Simulation summary

Formula & Space group & System & Functional & Remark & Result & expt. \\
\hline
K$_{2}$ClBr & R$\bar{3}$m, #166 & under uniaxial strain of +1.5% in the [11$\bar{2}$0] direction & SevenNet-l3i5+D3(BJ) (machine-learned potential) & - & softest optical mode frequency at q = 0 (negative if unstable) 83.22 cm-1 & - \\
WO3 & Pm-3m & - & r²SCAN & doubtful & softest optical mode frequency at q = 0 (negative if unstable) -313.4 cm-1 & - \\
CaZnO$_{2}$ & R3m, #160 & - & MACE-MPA-0+D3(BJ) (machine-learned potential) & - & softest optical mode frequency at q = 0 (negative if unstable) 88.41 cm-1 & - \\
NaLiV$_{2}$Se$_{4}$ & P2/m, #10 & - & MACE-MPA-0 (machine-learned potential) & - & softest optical mode frequency at q = 0 (negative if unstable) -83.10 cm-1 & - \\
TiVCu$_{3}$Cd$_{3}$ & P4mm, #99 & - & SevenNet-0 (machine-learned potential) & doubtful: it relaxed to a cell whose proportions differ from the given one's by over 8% & softest optical mode frequency at q = 0 (negative if unstable) 60.21 cm-1 & - \\
GaAl3As4 & Amm2 & +2.4% biaxial strain in the (100) plane & GFN1-xTB (tight binding) & - & softest optical mode frequency at q = 0 (negative if unstable) 44.04 cm-1 & - \\
HgZnS2 & P3m1 & -0.5% biaxial strain in the (10-10) plane & PBE+D3(BJ) & - & softest optical mode frequency at q = 0 (negative if unstable) 27.38 cm-1 & - \\
B20 CoSi & - & -3% biaxial strain parallel to (001) & PBEsol & - & softest optical mode frequency at q = 0 (negative if unstable) 203.0 cm-1 & - \\
rock-salt LiCl & Fm$\bar{3}$m, #225 & biaxially strained by +2.4% in the (110) plane, cell otherwise fixed & PBEsol & - & softest optical mode frequency at q = 0 (negative if unstable) 157.3 cm-1; mean clamped-ion dielectric constant 3.017; mean long-wavelength refractive index 1.737 & unstrained LiCl (Fm-3m): electronic permittivity 2.78, refractive index 1.662 (at 589 nm, 298 K) \\
HgZnSe2 & P3m1 & on the lattice of HgZnS2 & LDA & - & softest optical mode frequency at q = 0 (negative if unstable) -27.35 cm-1 & - \\
zinc-blende InP & F$\bar{4}$3m, #216 & under uniaxial strain of -1% in the [111] direction & GFN1-xTB (tight binding) & - & softest optical mode frequency at q = 0 (negative if unstable) 334.4 cm-1 & - \\
Li2AgCl3 & Immm & +0.8% biaxial strain in the (100) plane & PBEsol & - & softest optical mode frequency at q = 0 (negative if unstable) 47.19 cm-1; mean clamped-ion dielectric constant 3.728; mean long-wavelength refractive index 1.931 & - \\
TaNbB2 & R-3m & - & PBE & - & softest optical mode frequency at q = 0 (negative if unstable) 183.3 cm-1 & - \\
InAlAsSb & Pmm2, #25 & using the InAlPSb cell parameters & PBE & - & softest optical mode frequency at q = 0 (negative if unstable) 49.62 cm-1 & - \\
PtPdTe2Se2 & Pm & - & PET-OMAD-S (machine-learned potential) & - & softest optical mode frequency at q = 0 (negative if unstable) 67.69 cm-1 & - \\
CoZnAl & F$\bar{4}$3m, #216 & - & PBEsol & - & softest optical mode frequency at q = 0 (negative if unstable) 216.9 cm-1 & - \\
AgCuCl$_{2}$ & P3m1, #156 & biaxially strained by +2.4% in the (0001) plane, cell otherwise fixed & PET-OMat-S (machine-learned potential) & - & softest optical mode frequency at q = 0 (negative if unstable) 11.68 cm-1 & - \\
Zn$_{2}$SSe & P3m1, #156 & -1.5% biaxial strain parallel to (0001) & LDA & - & softest optical mode frequency at q = 0 (negative if unstable) 58.03 cm-1; mean clamped-ion dielectric constant 6.665; mean long-wavelength refractive index 2.582 & - \\
InGa$_{3}$AlAs$_{5}$ & R3m, #160 & - & PET-OMat-S (machine-learned potential) & - & softest optical mode frequency at q = 0 (negative if unstable) 36.23 cm-1 & - \\
Al$_{4}$GaN$_{5}$ & R$\bar{3}$m, #166 & - & PET-MAD-S 1.6 (machine-learned potential) & - & softest optical mode frequency at q = 0 (negative if unstable) 131.2 cm-1 & - \\
La2RuScO6 & P4/mmm, #123 & - & PET-OMat-S (machine-learned potential) & - & softest optical mode frequency at q = 0 (negative if unstable) -131.6 cm-1 & - \\
Pb$_{2}$ZrSnO$_{6}$ & Pmm2, #25 & - & SevenNet-0 (machine-learned potential) & - & softest optical mode frequency at q = 0 (negative if unstable) -77.40 cm-1 & - \\
Ag$_{2}$NiSn & Pm, #6 & - & SevenNet-0 (machine-learned potential) & - & softest optical mode frequency at q = 0 (negative if unstable) 42.35 cm-1 & - \\
CuPt-ordered Ga$_{2}$PAs & R3m, #160 & under uniaxial strain of +1.5% in the [11$\bar{2}$0] direction & PBE & - & softest optical mode frequency at q = 0 (negative if unstable) 68.70 cm-1 & - \\
rutile TiO$_{2}$ & - & +2% strain along the [001] axis, no transverse cell relaxation & Buckingham (force field) & - & softest optical mode frequency at q = 0 (negative if unstable) 153.3 cm-1 & - \\
Sc$_{4}$InN$_{5}$ & R$\bar{3}$m, #166 & - & PET-MAD-S 1.6 (machine-learned potential) & - & softest optical mode frequency at q = 0 (negative if unstable) 106.4 cm-1 & - \\
rock-salt ZrN & - & +1.5% biaxial strain parallel to (110) & r²SCAN & - & softest optical mode frequency at q = 0 (negative if unstable) 446.1 cm-1 & - \\
HfO$_{2}$ & P4$_{2}$/nmc, #137 & under uniaxial strain of +3% in the [100] direction & LDA & - & softest optical mode frequency at q = 0 (negative if unstable) -64.92 cm-1 & - \\
CuZn2O3 & P63mc & - & MACE-MPA-0 (machine-learned potential) & - & softest optical mode frequency at q = 0 (negative if unstable) 35.39 cm-1 & - \\
Hf & P6/mmm, #191 & - & CHGNet 0.3.0 (machine-learned potential) & - & softest optical mode frequency at q = 0 (negative if unstable) -44.24 cm-1 & - \\
A-La$_{2}$O$_{3}$ & - & - & PBE & - & softest optical mode frequency at q = 0 (negative if unstable) 97.66 cm-1; mean clamped-ion dielectric constant 4.754 & electronic permittivity 4 (refractive index squared) \\
ZrSnTe & P4/nmm, #129 & using the ZrGeTe cell parameters & PBE & - & softest optical mode frequency at q = 0 (negative if unstable) 91.49 cm-1 & - \\